DFT results

C15 ZrCo$_{2}$
functional: the RPA on formation and cohesion (on r²SCAN's orbitals)
remark: from hcp Zr and ferromagnetic hcp Co
formation energy by the RPA: -0.21 eV per atom
measured: formation enthalpy = -107 kJ/mol (298 K, direct synthesis calorimetry)

Sc$_{8}$ZrN$_{6}$ in R$\bar{3}$
functional: the RPA on formation and cohesion (on r²SCAN's orbitals)
remark: from hcp Zr
formation energy by the RPA: -1.63 eV per atom

Sc3AsTe2 in C2/m
functional: the RPA on formation and cohesion (on r²SCAN's orbitals)
remark: from grey As
formation energy by the RPA: -1.37 eV per atom

Y$_{5}$ZrN$_{6}$ in C2/m
functional: the RPA on formation and cohesion (on r²SCAN's orbitals)
remark: from hcp Zr
formation energy by the RPA: -1.92 eV per atom

Sr$_{2}$LaPt in P4/nmm
functional: the RPA on formation and cohesion (on r²SCAN's orbitals)
formation energy by the RPA: -0.53 eV per atom

ordered In$_{0.5}$Ga$_{0.5}$N in Pmc2$_{1}$
functional: the RPA on formation and cohesion (on r²SCAN's orbitals)
remark: from fcc In
formation energy by the RPA: -0.30 eV per atom

alpha-ThSi2-type lanthanum disilicide
functional: the RPA on formation and cohesion (on r²SCAN's orbitals)
formation energy by the RPA: -0.61 eV per atom
measured: formation enthalpy = -183 kJ/mol, or -0.633 eV/atom (298 K)

Pt2Ga2Al in P-3m1
functional: the RPA on formation and cohesion (on r²SCAN's orbitals)
formation energy by the RPA: -0.77 eV per atom
cohesive energy by the RPA: 4.74 eV per atom

Zr$_{3}$SnO$_{8}$ in P$\bar{4}$3m
functional: the RPA on formation and cohesion (on r²SCAN's orbitals)
remark: from hcp Zr and white Sn
formation energy by the RPA: -3.22 eV per atom

CaCu2Zn3 in P6/mmm
functional: the RPA on formation and cohesion (on r²SCAN's orbitals)
formation energy by the RPA: -0.21 eV per atom
cohesive energy by the RPA: 2.11 eV per atom

ZrMoN in P4/nmm
functional: the RPA on formation and cohesion (on r²SCAN's orbitals)
remark: from hcp Zr
formation energy by the RPA: -1.20 eV per atom

Au$_{2}$Be in I4/mmm
functional: the RPA on formation and cohesion (on r²SCAN's orbitals)
formation energy by the RPA: -0.10 eV per atom
cohesive energy by the RPA: 3.36 eV per atom